RPBE predicts that cubic TlCsF₃ in Fm3̄m (ε_biax = -2% in the (001) plane) has a calculated smallest valence-to-conduction band gap at the same k-point of 2.182 eV.

DFT (PBEsol) gives trigonal ordered Cd₀.₅Zn₀.₅Te in P3m1 (ε_biax = +0.8% in the (0001) plane) a calculated smallest valence-to-conduction band gap at the same k-point of 0.791 eV.

HSE06@PBE predicts that tetragonal WPbBa₂O₆ in I4/m has a calculated smallest valence-to-conduction band gap at the same k-point of 3.254 eV.

HSE06@PBE predicts that orthorhombic AgSbF₄ in Cmmm has a calculated smallest valence-to-conduction band gap at the same k-point of 3.609 eV.

PW91 predicts that Zr2N2O in I4/mmm has a calculated smallest valence-to-conduction band gap at the same k-point of 1.928 eV.

HSE06@PBE predicts that monoclinic AlGa₄InP₆ in Cm has a calculated smallest valence-to-conduction band gap at the same k-point of 2.077 eV.

hybrid DFT (HSE06) predicts that hexagonal Rb₂Te in P6₃/mmc (3 GPa) has a calculated smallest valence-to-conduction band gap at the same k-point of 2.910 eV.

HSE06@PBE predicts that gamma-Si₃N₄ in Fd3̄m has a calculated smallest valence-to-conduction band gap at the same k-point of 4.824 eV. Measurements on it find a band gap of 5.05 eV (γ, spinel, direct).

LDA (VWN) gives orthorhombic Zr₂CaBaO₆ in Cmmm a calculated smallest valence-to-conduction band gap at the same k-point of 3.248 eV.

HSEsol predicts that trigonal AlBN₂ in P3m1 (under uniaxial strain of -3% in the [112̄0] direction, other dimensions fixed) has a calculated smallest valence-to-conduction band gap at the same k-point of 6.491 eV.

HSE06@PBE gives 2H-WSSe in P6₃mc a calculated smallest valence-to-conduction band gap at the same k-point of 2.282 eV. Measurements on WSSe (alloy, P63/mmc) find an optical gap of 1.77 eV (1 layer, micro-photoluminescence peak).

GW (G0W0 from PBE) predicts that γ-GaSe in R3m (+2.4% biaxial strain in the (0001) plane) has a calculated smallest valence-to-conduction band gap at the same k-point of 1.276 eV. Measurements on unstrained GaSe (R3m) find a band gap of 2.1 eV (Photoluminescence).

GW (G0W0 from PBEsol) gives KNbO3 in Pm-3m (+2.25% biaxial strain in the (001) plane) a calculated smallest valence-to-conduction band gap at the same k-point of 3.129 eV.

PBE0@PBE predicts that rhombohedral GaAlO₃ in R3̄ has a calculated smallest valence-to-conduction band gap at the same k-point of 6.293 eV. Experimentally, GaAlO3 (alloy, R-3c) has a band gap of 6.45 eV (film, XPS energy-loss onset).

HSE06@PBE gives monoclinic Al₂GaInN₄ in Cm (ε_biax = +1% in the (001) plane) a calculated smallest valence-to-conduction band gap at the same k-point of 2.888 eV.

HSE06@PBE gives tetragonal PbMg₂SiP₄ in I4̄ (10 GPa) a calculated smallest valence-to-conduction band gap at the same k-point of 2.327 eV.